First-principles data

According to revPBE, hexagonal La2O3 (+1.5% (0001) biaxial strain) has an εs of 39.4. In the lab, unstrained La2O3 (hexagonal, P-3m1) shows a static permittivity of 30.
At the PBEsol level, ferroelectric LiNbO3 (R3c) (-3% uniaxial strain along [1-100], other dimensions held) shows an εs of 36.2. Experiment gives unstrained LiNbO3 (R3c) a static permittivity of 28 (single crystal, along polar axis).
At the r2SCAN+D3(BJ) level, YScGaN3 (P3m1) shows an εs of 46.7.
According to PBEsol, ScB2AlN4 (P-42m, no. 111) has an εs of 15.5.
According to PBEsol, α-CsCl (Pm-3m, no. 221) (+1% (111) biaxial strain) has an εs of 8.8. In experiments on unstrained CsCl (Pm-3m), the static permittivity is 7.2.
According to PBE, AlB2N3 (Cm, no. 8) (+1% axial strain in the [001] direction) has an εs of 8.6.
At the PBEsol level, Ga2CS (P3m1, no. 156) shows an εs of 12.7.
At the PBE level, spinel Si3N4 shows an εs of 12.8. Measurements on Si3N4 (amorphous) find a static permittivity of 7 (low-frequency).